Cs2Mn3SnF12 (R-3m) by r2SCAN meta-GGA -> maximum local spin moment 4.610 μB
spinel CoRh$_2$O$_4$ by r2SCAN meta-GGA -> maximum local spin moment 2.555 μB; vs experiment: ordered moment = 3.11 μB (for Co, at 4 K, by neutron diffraction, on a powder)
Na$_6$CoO$_4$ (P4$_2$/nmc, #137) by PBE+U -> maximum local spin moment 2.670 μB
AgNiMo$_2$O$_8$ (C2/c, #15) by r2SCAN meta-GGA -> maximum local spin moment 1.660 μB
CrPS$_4$, sheet by DFT (PBE) -> maximum local spin moment 2.666 μB
CuF2, sheet by HSE06 hybrid DFT -> maximum local spin moment 0.812 μB
Cs$_2$MoNaF$_6$ (Fm$\bar{3}$m, #225), ε$_{biax}$ = -2.4% in the (111) plane by DFT (PBE) -> maximum local spin moment 1.695 μB, total energy per atom referenced to zero strain 4.551 meV per atom, mean in-plane stress σ$_∥$ (positive = tensile) -1.730 GPa
La3Re2O10 (C2/m) by LAK -> maximum local spin moment 0.354 μB
orthorhombic Na₂FeGaF₇ (Imma) by r2SCAN meta-GGA -> maximum local spin moment 3.690 μB
CaMnAsBi (I4/mmm, #139), ε$_{biax}$ = +4.5% in the (001) plane by HSE03 -> maximum local spin moment 4.188 μB
V$_4$NiAs (P4/mcc, #124) by DFT (PBE) -> maximum local spin moment 0.000 μB
lacunar spinel Mo$_4$AlS$_8$ (F$\bar{4}$3m, #216), ε$_{biax}$ = +1.5% in the (001) plane by DFT (PBE) -> maximum local spin moment 0.000 μB
ErVO$_3$ (Pm$\bar{3}$m, #221) by DFT (PBEsol) (remark: doubtful) -> maximum local spin moment 2.380 μB; vs experiment: ErVO3 (Pnma): ordered moment = 4.25 μB (for Er, 4.2 K)
cubic Mo$_4$GaSe$_8$, ε$_{biax}$ = +1.2% in the (110) plane by DFT (PBEsol) -> maximum local spin moment 0.154 μB, total energy per atom referenced to zero strain 0.034 meV per atom, mean in-plane stress σ$_∥$ (positive = tensile) 1.320 GPa
Be3CoO4 (I-42m) by PBEsol+U -> maximum local spin moment 2.705 μB
MgNiFe₄O₈ (R3m), -0.8% biaxial strain in the (0001) plane by r2SCAN meta-GGA (remark: not the ground state) -> maximum local spin moment 4.150 μB, total energy per atom referenced to zero strain 1.492 meV per atom, mean in-plane stress σ$_∥$ (positive = tensile) -2.592 GPa
MnVAs$_2$Br$_2$ (Pm, #6) by revPBE -> maximum local spin moment 2.955 μB
Mg4Fe6O13 (Fmm2) by r2SCAN meta-GGA -> maximum local spin moment 3.960 μB
La$_2$CoFeO$_6$ (Fm$\bar{3}$m, #225) by DFT (PBEsol) -> maximum local spin moment 3.549 μB
Cu2MnSiO4 (Pc) by PBE+U -> maximum local spin moment 4.570 μB
PbNi$_3$Hf$_4$O$_{12}$ (Pm, #6) by r2SCAN meta-GGA -> maximum local spin moment 1.680 μB
RbCrV$_2$O$_7$ (P2/c, #13) by r2SCAN meta-GGA -> maximum local spin moment 2.830 μB
La$_3$FeAl$_2$O$_9$ (P4/mmm, #123), 12 GPa by r2SCAN meta-GGA (remark: doubtful: the k-mesh, or the interpolation on it, may be too coarse) -> maximum local spin moment 2.325 μB
BaSrCrO$_3$ (Imm2, #44) by DFT (PBEsol) (remark: not the ground state; doubtful) -> maximum local spin moment 2.635 μB